PBEsol gives Ti2AgAu5 [No. 65] an average volume per atom of 16.5 Å3/atom. HISS gives InGaAlN3 [Pmm2] a calculated min. direct gap of 3.165 eV. PET-OMat-S (machine-learned potential) predicts that TaZrCN [No. 25] has an E_form of -1.11 eV atom⁻¹. r2SCAN gives Ga4PSb3 [No. 8] ((001) biaxial strain, ε = -1.6%) a lowest optical-branch frequency at the BZ center (negative for an imaginary mode) of 40.43 cm-1. rVV10 gives bismuthinite (Bi2S3) [Pnma] (+3.6% shear strain between [010] and [100]) a calculated band gap Eg of 1.21 eV. As measured, unstrained Bi2S3 (Pnma) has a band gap of 1.3 eV (298 K). HSE06 predicts that Cs3Au2I [No. 71] has an average volume per atom of 54.8 Å3/atom. r2SCAN+D3(BJ)-ATM predicts that NaIrS2 [P-3m1] has a conduction-band effective mass of 0.41 mₑ. PBEsol+DMFT gives Cu3Au-type MnPt3 ((110) biaxial strain, ε = -0.8%) a max. long-lived d moment (PM state) of 3.938 Bohr magnetons and a max. d-shell μ_inst of 4.047 Bohr magnetons. HSE06 gives RuSi [Pnma] (on the lattice of NiSi) (remark: without LO-TO splitting) an ω_max(Γ) of 467 cm-1. HSE06+D3(BJ) gives BiAs3S2Te4 [No. 160] (keeping the BiSb3S2Te4 lattice) a calculated min. direct gap of 0.616 eV. r2SCAN predicts that Cu2CdTiS4 [No. 121] (-1% uniaxial deformation along [100]) (remark: without LO-TO splitting) has an ω_max(Γ) of 412 cm-1. PET-OMAD-S (machine-learned potential) predicts that Li3YSc2S3Te3 [No. 157] ((10-10) biaxial strain, ε = +0.8%) has a strain energy Es of 0.702 meV/atom and a mean biaxial stress (tension positive) of 0.615 GPa. TM predicts that CsAgBr2 [No. 166] (keeping the RbAgBr2 lattice) has a calculated min. direct gap of 2.558 eV. r2SCAN predicts that cubic perovskite barium zirconium trisulfide has a density of 4.232 g cm⁻³, a mean nearest-neighbor separation of 2.724 Å, a length of lattice vector a of 5.032 Å and an average distance from the S site to its 2 nearest neighbors of 2.516 Å. PET-MAD-S 1.6 (machine-learned potential) gives YMgPd6 [No. 123] (remark: without LO-TO splitting) an ω_max(Γ) of 253 cm-1. vdW-DF gives Pd3Te2 [No. 155] a density of states within about 0.4 eV of the Fermi energy of 0.484 states/eV per atom. HSE06 predicts that W2NiAl3 [No. 166] (-4.5% uniaxial deformation along [0001]) has a calculated band gap Eg of 0.00 eV. PBEsol predicts that TaVIr2O8 [No. 71] ((001) biaxial strain, ε = -0.5%) (remark: without LO-TO splitting) has an ω_max(Γ) of 815 cm-1. HSE06 gives ZrPtGe [F-43m] a calculated band gap Eg of 1.60 eV. PBEsol predicts that ScHOSe [No. 11] has a S-wave velocity of the polycrystalline material of 2.635 km s⁻¹ and an elastic-constant Debye temperature TD of 365.6 K. MACE-MPA-0 (machine-learned potential) gives TiZrCN [No. 160] an average volume per atom of 11.3 Å3/atom. PBEsol gives gadolinium disilicate [No. 12] ((100) biaxial strain, ε∥ = +1.5%, ε⊥ = 0) a lowest optical-branch frequency at the BZ center (negative for an imaginary mode) of 79.09 cm-1. TASK gives Ga2GeSe [No. 122] a calculated band gap Eg of 1.33 eV. HSE06+D3 predicts that aluminium monotelluride [No. 164] has an average volume per atom of 31.8 Å3/atom. HSE06 predicts that calcium chromate(VI) [No. 141] has a calculated min. direct gap of 3.554 eV. AM05 gives RhNiCuGa [No. 216] a density of states within about 0.2 eV of the Fermi energy of 0.348 states/eV per atom and a Fermi-surface average of vF of 5.038 10⁵ m/s. vdW-DF-cx gives Ag4Cl3Br [No. 221] an E_form of -0.62 eV atom⁻¹. HSE06 predicts that MgMnCo2 [P4/mmm] (remark: doubtful: it relaxed to a cell whose proportions differ from the given one's by over 8%) has an E_form of -0.01 eV atom⁻¹. MS-B86bl predicts that HfRhPtAu [Pmmm] has a density of states within about 0.2 eV of the Fermi energy of 0.078 states/eV per atom. HSE06 gives Sc4InAl [No. 38] a calculated band gap Eg of 0.00 eV. SCAN+rVV10 predicts that MgZn3SSe3 [P3m1] has a calculated band gap Eg of 2.16 eV. r2SCAN+rVV10 predicts that AgTi [No. 187] (remark: doubtful: it includes the strain energy of another functional's geometry) has an E_form of 0.04 eV atom⁻¹. Experiment gives AgTi (P4/nmm) a formation enthalpy of -3.199 kJ/mol (powder, direct synthesis calorimetry).